First-principles data

| formula | symmetry | system | method | remark | result | experiment |
|---|---|---|---|---|---|---|
| A15 trimolybdenum silicide | - | - | GGA-PBEsol | - | mean density of states in a window of roughly ±0.4 eV centred on E$_{F}$ 0.484 states/eV per atom | - |
| tiemannite (mercuric selenide) | - | (1 1 0) slab, 4.3 Å thick | DFT-LDA | - | ionization potential 5.58 eV | HgSe (F-43m): ionisation energy = 5.8 eV (photoelectric threshold) |
| lithium nickelate | I4$_{1}$/amd, no. 141 | - | GGA-PBE | - | formation energy from the elements -1.28 eV atom⁻¹ | LiNiO2 (R-3m): formation enthalpy = -593.2 kJ/mol, or -1.537 eV/atom (powder, 298 K, high-temperature oxide melt drop solution calorimetry) |
| S1 Se1 Sn1 | P3m1, no. 156 | atomically thin sheet, 5L | PBE+D3(BJ) | doubtful | ionization potential 6.36 eV | - |
| KRbSn$_{2}$O$_{3}$ (potassium rubidium tin oxide) | R$\bar{3}$m, no. 166 | - | r²SCAN | - | compression modulus 30 GPa | - |
| Hf2Ti4C3N3 | C2 | neutral Ti vacancy (site 1 of 2), 36-atom cell | r²SCAN | - | mean density of states in a window of roughly ±0.4 eV centred on E$_{F}$ 0.215 states/eV per atom | - |
| SnSiC2 | P3m1 | neutral C vacancy (site 1 of 6), 36-atom cell | GGA-PBEsol | doubtful: the moment doesn't fit the electron count, so bands are partly filled on this k-mesh | calculated highest occupied to lowest unoccupied eigenvalue gap 0.000 eV | - |
| WMoS2Se2 | Cm | sheet, 3 layers | PBE+D3(BJ) | - | cleavage energy E$_{cl}$ 0.56 J/m² | - |
| In3AlO6 | R3 | neutral In vacancy (site 1 of 3), 40-atom cell | GGA-PBEsol | - | net spin magnetic moment per cell 3 μ_B; highest spin magnetic moment among all atomic sites 0.519 μ_B | - |
| Al1 In2 P2 Sb1 | Imm2, no. 44 | (1 0 0) slab, 4.2 Å thick | GGA-PBEsol | - | E$_{surf}$ 0.52 J/m² | - |
| As2 Ga1 In2 P1 | P3m1, no. 156 | (11$\bar{2}$0) slab, 6.2 Å thick | MACE-MPA-0 (machine-learned potential) | - | E$_{surf}$ 0.52 J/m² | - |
| B2 VMn | - | - | WC | - | mean density of states in a window of roughly ±0.2 eV centred on E$_{F}$ 0.372 states/eV per atom; mean Fermi velocity ⟨v$_{F}$⟩ 4.856 10⁵ m/s | - |
| 1T-hafnium disulphide | P$\bar{3}$m1, no. 164 | atomically thin sheet, 3L | DFT-LDA | - | calculated electronic band gap 0.95 eV | bulk HfS2 (P-3m1): band gap = 1.9 eV |
| Al1 As6 Ga6 In1 P2 | Cm, no. 8 | - | PBE+D3 | - | volume per atom 23.4 Å3/atom | - |
| Ge1 N4 Si2 | I$\bar{4}$2d, no. 122 | - | GGA-PBEsol | - | volume per atom 10.1 Å3/atom | - |
| orthorhombic perovskite cadmium metastannate | - | - | GGA-PBEsol | - | unit-cell parameter a 5.609 angstrom; cell length b 7.927 angstrom; lattice parameter c 5.487 angstrom | a = 7.8 Å (distorted perovskite, pseudocubic cell, on the paper's own axes) |
| CeRu2Si2 | I4/mmm | Ni substituting for Si, 25% Ni | GGA-PBEsol | - | unit-cell parameter a 4.143 angstrom; lattice parameter c 9.442 angstrom; average nearest-neighbor distance at the 5-coordinate dopant site 2.410 angstrom; per-atom volume change ΔV/V$_{0}$ -2.184 % | - |
| Pt-Ni compound PtNi$_{2}$ | P$\bar{3}$m1, no. 164 | - | SevenNet-l3i5 (machine-learned potential) | - | volume per atom 13.0 Å3/atom | - |
| monoclinic CoGe | C2/m | (100) surface, 11.4 Å film | GGA-PBEsol | - | mean density of states in a window of roughly ±0.2 eV centred on E$_{F}$ 0.717 states/eV per atom | - |
| InAlSb2 | P-4m2 | neutral Al-on-Sb antisite, 32-atom cell, from the pure elements | MACE-MPA-0 (machine-learned potential) | - | formation energy E$_{f}$ 1.34 eV | - |
| ZnSc2S4 | Fd-3m | - | r²SCAN | - | hole eff. mass (directional harmonic avg.) 0.469 m_e | - |
| Cd1 S1 Se4 Zn4 | Imm2, no. 44 | (1 0 0) slab, 4.1 Å thick | GGA-PBE | - | ionization potential 5.87 eV | - |
| Hg2 S1 Se1 | P3m1, no. 156 | (11$\bar{2}$0) slab, 4.3 Å thick | PBE+D3(BJ) | - | E$_{vac}$ − E$_{CBM}$ 3.94 eV | - |
| N4 Nb1 O4 Ta3 | Cm, no. 8 | neutral N monovacancy (next to 2 Ta), 36-atom host supercell | r²SCAN | - | average outward displacement of the defect's nearest neighbors 0.045 angstrom; largest displacement of a host atom 0.300 angstrom | - |
| Mg$_{2}$Zn$_{3}$CdO$_{6}$ (magnesium zinc cadmium oxide) | Cm, no. 8 | - | GGA-PBEsol | - | volume per atom 12.5 Å3/atom | - |
| Nb | Im-3m | - | GGA-PBEsol | - | mean density of states in a window of roughly ±0.2 eV centred on E$_{F}$ 1.544 states/eV per atom; mean Fermi velocity ⟨v$_{F}$⟩ 5.532 10⁵ m/s | - |
| ZnAl2S4 | Fd-3m | - | HSE | - | calculated electronic band gap 3.45 eV | band gap = 3.5 eV (single crystal, 300 K, optical absorption edge) |
| Bi2 Sb2 Se1 Te5 | C2/m, no. 12 | atomically thin sheet, 3L | rev-vdW-DF2 | - | calculated electronic band gap 0.25 eV | - |
| monoclinic GaAlO$_{3}$ | - | (1 0 0) slab, 11.8 Å thick | LAK | - | ionization potential 7.23 eV | - |
| InAlAsSb | P3m1 | (11-20) surface, 10.8 Å film | HSEsol | - | calculated lowest direct bandgap 1.521 eV | - |
| Al1 As2 In4 P3 | R3m, no. 160 | Zn incorporated on the In sublattice (site 4 of 4), 6.25% Zn-doped | GGA-PBE | - | calculated largest energy gap near the Fermi level 0.405 eV; calculated highest occupied to lowest unoccupied eigenvalue gap 0.000 eV | - |
| As4 In5 P1 | R3m, no. 160 | - | GGA-PBEsol | doubtful | Hill shear modulus 25.97 GPa; aggregate Young's modulus Y (VRH) 67.73 GPa; elastic constant C$_{11}$ 96.70 GPa; elastic constant C$_{12}$ 42.57 GPa; elastic constant C$_{13}$ 33.02 GPa; elastic constant C$_{33}$ 107.3 GPa | - |